Simulation summary

Compound & Space group & Case & lab value & Functional & Remark & Result \\
\hline
Mg$_3$PSb & Pmm2 & - & - & PET-OMAD-S (machine-learned potential) & - & B$_0$ 44 GPa \\
Cs$_2$BrI & P4/mmm & - & - & PET-MAD-S 1.6+D3(BJ) (machine-learned potential) & - & C44 8.73 GPa \\
CuReO4 & Fd-3m & - & - & GGA-PBEsol & - & V/N 13.2 Å3/atom \\
Na$_4$FeO$_3$ & Cc & +1% uniaxial strain along [001] & - & r²SCAN & - & computed energy gap 0.95 eV \\
CdF2 & P42/mnm & - & CdF2 (Fm-3m): smallest direct gap = 8.7 eV & GLLB-SC & - & computed min. direct gap 5.869 eV \\
TiAl$_3$C$_3$ & P6$_3$/mmc & +2% biaxial strain in the (0001) plane & - & GGA-PBE & - & ΔE vs. the undeformed cell 11.77 meV per atom; direction-averaged in-plane stress σ$_{ip}$ (positive for tension) 8.223 GPa \\
tetragonal BaTiO3 & P4mm & - & - & DFT-LDA & doubtful: it includes the strain energy of another functional's geometry & relative energy vs. the Amm2 polymorph -0.72 meV per atom \\
Cr$_3$FeAs$_4$ & P2/m & - & - & PET-OMat-S (machine-learned potential) & without LO-TO splitting & highest-frequency Γ mode without LO–TO splitting 284 cm⁻¹ \\
MgCaO2 & R-3m & -1% biaxial strain in the (11-20) plane & - & GGA-PBEsol & - & unit cell dimension c 15.47 Å; density ρ 3.549 g cm⁻³; mean nearest-neighbor separation 2.193 Å; minimum first-shell coordination distance d$_{min}$ of O 2.153 Å; distance from O to its farthest first-shell neighbor 2.319 Å; ε$_⊥$ (normal to the (11$\bar{2}$0) plane) 0.639 % \\
PbGeO$_4$ & I4$_1$md & - & - & GGA-PBE & - & V/N 12.3 Å3/atom \\
rhombohedral LaAlO3 & R-3c & +1% uniaxial strain along [0001] & - & SevenNet-l3i5+D3(BJ) (machine-learned potential) & - & ΔE vs. the undeformed cell 1.143 meV per atom; stress along the uniaxial loading direction (positive for tension) 3.351 GPa \\
Sc$_3$GaAlN$_5$ & Cm & - & - & PET-OMAD-S (machine-learned potential) & - & V/N 10.3 Å3/atom \\
Pb$_3$ZrTi$_2$O$_9$ & Pm & +3% biaxial strain in the (010) plane, other dimensions held & - & GGA-PBEsol & - & mean nearest-neighbor separation 2.023 Å; minimum first-shell coordination distance d$_{min}$ of Ti 1.732 Å; distance from Ti to its farthest first-shell neighbor 2.359 Å \\
SnZnO$_2$ & P4mm & at 2 GPa & - & mBJ & - & conduction-band effective mass 0.52 m_0 \\
K2NiF4-type Sr$_2$ZrO$_4$ & - & - & - & MS2 & - & m$_h$* (harmonic average over directions) 1.481 m_0 \\
PbFCl-type BaFI & - & +1.6% uniaxial strain along [100], other dimensions held & - & GGA-PBEsol & - & lowest Γ-point phonon frequency excluding acoustic modes (imaginary reported as negative) 63.93 cm⁻¹; relative permittivity ε$_r$ (electronic contribution, averaged over directions) 3.863; direction-averaged n(0) 1.966 \\
Ti$_2$YScO$_6$ & P3m1 & - & - & GGA-PBE & - & V/N 11.4 Å3/atom \\
SnSi$_2$O$_6$ & C2 & - & - & vdW-DF-cx & - & conduction-band effective mass 0.60 m_0 \\
Ag$_2$InVO$_5$ & P4mm & - & - & r²SCAN+rVV10 & doubtful & D(E) averaged from about 0.2 eV below to about 0.2 eV above E$_F$ 0.207 states/eV per atom \\
B1 SrTe & - & -0.8% biaxial strain in the (001) plane & unstrained SrTe (rock-salt, Fm-3m): density = 4.83 g/cm³ & GGA-PBEsol & - & density ρ 5.025 g cm⁻³; mean nearest-neighbor separation 3.277 Å; minimum first-shell coordination distance d$_{min}$ of Te 3.277 Å; distance from Te to its farthest first-shell neighbor 3.310 Å; ε$_⊥$ (normal to the (001) plane) 0.201 % \\
Pb$_6$Hg$_2$S$_3$Se$_5$ & Pm & - & - & PET-OMAD-S (machine-learned potential) & - & G$_H$ 16.34 GPa; E$_{VRH}$ 42.09 GPa; Poisson's ratio ν$_H$ in the Hill approximation 0.288; longitudinal wave velocity of the polycrystalline aggregate 2.589 km/s; transverse sound velocity v$_t$ of the polycrystalline aggregate 1.412 km/s; Debye characteristic temperature from elastic data 156.2 K \\
Ta$_3$Co$_3$Ge$_2$Si & P$\bar{6}$ & - & - & GGA-PBEsol & - & lattice constant a 6.202 Å; unit cell dimension c 3.666 Å; density ρ 12.14 g cm⁻³; mean nearest-neighbor separation 2.429 Å \\
La$_2$TiNiO$_6$ & Fm$\bar{3}$m & - & - & PET-OMat-S (machine-learned potential) & - & V/N 12.1 Å3/atom \\
Ga$_3$AlAs$_4$ & Pm & +2% biaxial strain in the (001) plane, other dimensions held & - & GGA-PBEsol & - & mean nearest-neighbor separation 2.489 Å; minimum first-shell coordination distance d$_{min}$ of As 2.485 Å; distance from As to its farthest first-shell neighbor 2.502 Å \\
AlB$_3$N$_4$ & Pmm2 & at 3 GPa & - & PBE+D3(BJ) & - & V/N 9.2 Å3/atom \\
Cd$_6$SSe$_2$Te$_3$ & Cm & - & - & revPBE+D3 & - & m$_h$* (harmonic average over directions) 0.169 m_0 \\
MgGeN$_2$ & P3m1 & - & - & PET-OMat-S (machine-learned potential) & - & C44 57.48 GPa \\
MoSiC$_2$ & P$\bar{4}$m2 & - & - & PET-OMAD-S (machine-learned potential) & - & V/N 11.5 Å3/atom \\
HfZrMo$_2$N$_4$ & Pmm2 & +2% biaxial strain in the (001) plane & - & SevenNet-0 (machine-learned potential) & - & ΔE vs. the undeformed cell 10.61 meV per atom; direction-averaged in-plane stress σ$_{ip}$ (positive for tension) 7.634 GPa \\
ZrSnO$_4$ & C2 & - & - & HSE03 & - & computed energy gap 4.01 eV \\
HfTaC$_2$ & P4/mmm & - & - & r²SCAN & - & formation energy per atom -0.97 eV atom⁻¹ \\
ScGaTe2H2 & Pmm2 & - & - & SevenNet-l3i5 (machine-learned potential) & doubtful: it relaxed to a cell whose proportions differ from the given one's by over 8% & V/N 19.1 Å3/atom \\